Calculated properties

According to GGA-PBEsol, Ge2SiTa3Ti3 in No. 189 (remark: doubtful) has a resistivity from phonons at 300 K (in the basal plane) of 109.8 μΩ cm, a resistivity from phonons at 300 K (along c) of 132.5 μΩ cm, an electron-phonon coupling constant λ of 0.380 and an electrons' mean free path at 300 K of 2.778 nm.
At the HSE06 level, Ca2GeSe4Sn in No. 10 shows a computed smallest direct gap of 1.496 eV.
According to HISS+SOC, Al4InN2P3 in No. 160 (+3% biaxial strain parallel to (10-10), zero out-of-plane strain) has a computed band gap of 0.74 eV.
When AgInSe2 (I-42d) is measured, the volume is 27.00 Å³/atom (diffraction). According to HSEsol, AgInSe2 in No. 166 has a volume of 21.8 Å³ per atom.
According to MACE-MPA-0 (machine-learned potential), Bi2GaInMg4N8 in No. 6 has a lowest optical phonon at the zone centre (negative if imaginary) of 67.72 cm⁻¹.
At the SevenNet-0 (machine-learned potential) level, GeMo2SiTa2 in No. 99 shows a volume of 16.1 Å³ per atom.
According to SCAN+rVV10, Al2As5In3 in No. 160 (pressure: 2 GPa) has a computed smallest direct gap of 0.753 eV.
At the HSE06 level, CdLi2Se4Si in No. 82 shows a volume of 24.3 Å³ per atom.
At the LDA+SOC level, AuPbAs in P3m1 shows a density of states within about 0.2 eV of the Fermi level of 0.208 states/eV per atom.
According to GGA-PBEsol, InAlP2 in P-4m2 (+3% biaxial strain in the (100) plane) (remark: doubtful) has a static dielectric constant of 12.7.
According to GGA-PBEsol, In5N2AsSb2 in Cm has a lowest optical phonon at the zone centre (negative if imaginary) of 35.52 cm⁻¹.
At the r2SCAN+D3(BJ) level, AgLiO4S in No. 82 (remark: doubtful) shows a hole mass (harmonic mean over directions) of 8.066 m_e.
According to r²SCAN, GeSi3Ti2 in No. 129 has a formation energy of -0.27 eV per atom.
Experimentally, Cl4Ge (P21/c) has a volume of 29.76 Å³/atom (193 K, diffraction). According to LDA, Cl4Ge in No. 121 has a volume of 25.5 Å³ per atom.
At the GGA-PBEsol level, AsF6K in No. 148 (same cell size and shape as KPF6) shows a static dielectric constant of 5.6.
At the PET-OMat-S (machine-learned potential) level, Cu2NiSc3 in No. 65 (remark: without LO-TO splitting) shows a highest zone-center phonon frequency of 228 cm⁻¹.
At the r²SCAN level, AgF in No. 194 (+2.4% isotropic strain within the (0001) plane) shows a lowest optical phonon at the zone centre (negative if imaginary) of 65.31 cm⁻¹.
At the HSE06 level, Sc3Pt2Al in Immm (-3% biaxial strain in the (001) plane, other dimensions held) shows a computed band gap of 0.00 eV.
According to DD-r2SCANH, Ag2LiS4Sb in No. 82 (+1% uniaxial deformation along [110]) has a computed band gap of 2.30 eV.
At the LDA level, Al2OTi6 in No. 225 shows a longitudinal speed of sound in a polycrystal of 7.212 km/s, a transverse speed of sound in a polycrystal of 3.749 km/s and an elastic Debye temperature of 514.8 K.
According to r²SCAN, CuIr2Nb in No. 123 (remark: without LO-TO splitting) has a highest zone-center phonon frequency of 206 cm⁻¹.
According to HSE06, Sc2ZrN2 in Immm has a formation energy of -1.62 eV per atom.
According to r²SCAN, AgB2CuS2Se2 in No. 5 has a volume of 16.5 Å³ per atom.
At the HSE06 level, NiSi2 in No. 58 (same cell size and shape as PtSi2) shows a density of states within about 0.2 eV of the Fermi level of 0.286 states/eV per atom.
At the r2SCAN+SOC level, Cs2F5Ga in No. 123 shows a mean electron effective mass of 0.56 electron masses.
According to r²SCAN, Al3Ga2InSb6 in No. 156 (+2% isotropic strain within the (11-20) plane) has a strain normal to the (11-20) plane of -1.063 %.
At the PET-OMat-S (machine-learned potential) level, Ge2NiPtZr2 in No. 115 shows an elastic constant C44 of 76.17 GPa, a Poisson's ratio (Hill average) of 0.288, a longitudinal speed of sound in a polycrystal of 5.158 km/s, a transverse speed of sound in a polycrystal of 2.815 km/s and an elastic Debye temperature of 353.6 K.
According to r2SCAN+rVV10, InBr2I in C2/m has a density of 4.778 g/cm³, a mean distance to the nearest neighbour of 2.861 Å, a lattice constant a of 10.23 Å, a lattice constant b of 4.801 Å, a lattice constant c of 5.727 Å and a β of the conventional cell of 97.41 °.
At the GGA-PBEsol level, Al2Cu2Rh in No. 156 shows a lowest optical phonon at the zone centre (negative if imaginary) of 135.4 cm⁻¹.
At the MACE-MPA-0 (machine-learned potential) level, CoIn4Ni3 in No. 229 shows a shear modulus (Hill average) of 42.00 GPa, a Young's modulus (Hill average) of 112.9 GPa, an elastic constant C11 of 149.8 GPa, an elastic constant C12 of 106.0 GPa, an elastic constant C44 of 64.77 GPa and a Poisson's ratio (Hill average) of 0.344.
According to GGA-PBEsol, AsGa2In3P4 in No. 44 (-1.5% biaxial strain parallel to (001), zero out-of-plane strain) (remark: without LO-TO splitting) has a highest zone-center phonon frequency of 357 cm⁻¹.
At the r²SCAN level, As2Cs2Ga2O in No. 12 (under +6.75% shear between [100] and [010]) (remark: without LO-TO splitting) shows a highest zone-center phonon frequency of 638 cm⁻¹.